| Compound | Symmetry | System | Functional | Result | measured |
|---|---|---|---|---|---|
| TcTi2Sr3O9 | C2/m | - | r2SCAN+U | cell volume per atom 12.1 Å³ per atom | - |
| ordered Rb0.5Li0.5FeO2 | P21/c | - | r2SCAN+U | cell volume per atom 15.2 Å³ per atom | - |
| NbCO4 | R-3 | - | r2SCAN+rVV10 | E_form -2.17 eV atom⁻¹ | - |
| ZrGdO4 | C2/m | - | r2SCAN | E_form -3.38 eV atom⁻¹ | - |
| Sb2SiS6 | P-31c | - | r2SCAN+rVV10 | cell volume per atom 22.2 Å³ per atom | - |
| InSc2Ba3LiAs2O5 | I-4m2 | - | r2SCAN | density 5.49 g/cm3; decomposition energy ΔEd (compound minus competing phases) -17 meV per atom; atomisation energy per atom 5.32 eV atom⁻¹ | - |
| Fe5Mn5Si6 (011) surface | Amm2 | - | r2SCAN | surface energy per unit area 2.04 J/m2 | - |
| Sn3O2 | Cmme | - | r2SCAN+rVV10 | cell volume per atom 18.8 Å³ per atom | - |
| Cu9Ge | C2 | - | r2SCAN | cell volume per atom 11.8 Å³ per atom | - |
| CoSi2Bi | P-1 | - | r2SCAN+rVV10 | density 7.38 g/cm3; decomposition energy ΔEd (compound minus competing phases) 50 meV per atom; atomisation energy per atom 4.56 eV atom⁻¹; density of states at the Fermi level 0.30 per eV per atom | - |
| ZrTa2C2 | Cm | no spin | r2SCAN | density 11.54 g/cm3; atomisation energy per atom 8.07 eV atom⁻¹; density of states at the Fermi level 0.397 per eV per atom | - |
| In2MgAs2 | R-3m | - | r2SCAN+rVV10 | cell volume per atom 24.6 Å³ per atom | - |
| Lu2MoO5 | C2/m | - | r2SCAN | cell volume per atom 12.7 Å³ per atom | - |
| rubidium niobate (RbNbO3) | P-1 | - | r2SCAN | cell volume per atom 17.5 Å³ per atom | volume = 17.27 Å³/atom (diffraction) |
| GaZnMn6Nb2Zr2 | P-3m1 | - | r2SCAN | E_form -0.18 eV atom⁻¹ | - |
| GaNiTe2 | C2/m | - | r2SCAN+rVV10 | density 6.48 g/cm3; decomposition energy ΔEd (compound minus competing phases) 66 meV per atom; atomisation energy per atom 3.51 eV atom⁻¹; density of states at the Fermi level 0.45 per eV per atom | - |